Computed values

## TiPt6Pd (P4/mmm, tetragonal), P = 15 GPa
PBEsol results
volume: 14.1 Å^3/atom

## SrN6 (Fddd, orthorhombic)
PBEsol results
ΔH_f: -0.27 eV per atom
experiment: formation enthalpy 0.013 eV/atom (298 K)

## Ba2CuO3 (Immm, orthorhombic)
mBEEF results
ΔH_f: -2.21 eV per atom

## Mg7S3SeTe3 (R3m, rhombohedral)
HSE06 results
theoretical E_g: 2.20 eV

## Pt (Fm-3m), +2% uniaxial strain along [001]
HSE06 results
theoretical E_g: 0.00 eV
experiment: unstrained Pt (Fm-3m): band gap 0 eV (a metal, no gap)

## Sr4Au4As3P (Imm2, orthorhombic)
HSE06 results
theoretical E_g: 0.63 eV

## NbNiSi (P6_3mc, hexagonal)
SOGGA results
ΔH_f: -0.68 eV per atom

## LiNaAlGaS4 (I-4, tetragonal)
revTPSS results
hole conductivity effective mass (directional harmonic mean): 0.726 m0
mixing energy relative to LiNaAl2S4 and LiNaGa2S4 in the I-4 structure: 1.830 meV atom⁻¹

## BaSrZn4 (P6/mmm)
r2SCAN results
ρ_ph(300 K) in the ab plane: 31.05 μΩ cm
c-axis resistivity due to electron-phonon scattering at room temperature: 81.26 μΩ cm
λ: 0.737
electron MFP at room temperature: 4.237 nm

## GeSi5C6 (P-4m2, tetragonal)
r2SCAN results
lowest optical-branch frequency at the BZ center (negative for an imaginary mode): 170.8 cm⁻¹
mean κ_lat (T = 300 K): 203.3 W m-1 K-1
basal-plane (⊥ c) lattice thermal conductivity at room temperature: 245.4 W m-1 K-1
κ_l,avg (300 K, no isotope scattering): 256.7 W m-1 K-1

## Al3BNP3 (Cm, monoclinic)
HSE06 results
remark: without LO-TO splitting
top zone-centre optical mode: 725 cm⁻¹

## In2GaAl3As6 (C222)
PET-MAD-S 1.6 (machine-learned potential) results
mean κ_lat (T = 300 K): 19.98 W m-1 K-1
κ_l,avg (300 K, no isotope scattering): 20.07 W m-1 K-1

## Hf2CSi (P6_3/mmc, hexagonal)
HSE06 results
electronic DOS in a window of about ±0.2 eV centered on the Fermi energy: 0.255 states/eV per atom
G_H: 118.0 GPa
polycrystalline Young's modulus (Hill): 288.1 GPa
C11: 311.0 GPa
C12: 77.41 GPa
C13: 113.2 GPa

## PbB2ZrS5O (P1, triclinic)
r2SCAN results
ΔH_f: -1.16 eV per atom

## NiTa7 (P4/mmm, tetragonal), same cell size and shape as TiTa7
PBEsol results
remark: without LO-TO splitting
top zone-centre optical mode: 178 cm⁻¹

## ZnMg3SeS3 (Pmm2)
r2SCAN results
ΔH_f: -1.44 eV per atom

## NaCaLaF6 (P3), -2% biaxial strain in the (0001) plane
vdW-DF3-opt1 results
volume: 12.8 Å^3/atom

## FrRb3Br4 (Cmmm, orthorhombic)
HSE06 results
volume: 45.1 Å^3/atom

## BeCd3S2Te2 (Cm)
PBEsol results
ΔH_f: -0.48 eV per atom

## Mg2SnGeN4 (I-4, tetragonal)
AK13 results
effective mass of electrons: 0.29 m0

## Sc4P3Se (Pm-3m, cubic)
HSE06 results
lowest optical-branch frequency at the BZ center (negative for an imaginary mode): 121.9 cm⁻¹

## As2SO (P-1, triclinic)
HSE06+D3(BJ) results
remark: doubtful: it includes the strain energy of another functional's geometry
mixing energy relative to AsS and AsO in the C2/m structure: 30.96 meV atom⁻¹

## YSc2AlN4 (Pmmm, orthorhombic)
r2SCAN results
lowest optical-branch frequency at the BZ center (negative for an imaginary mode): -195.6 cm⁻¹

## MoZn7 (Fm-3m, cubic)
r2SCAN results
λ: 0.279
electron MFP at room temperature: 10.66 nm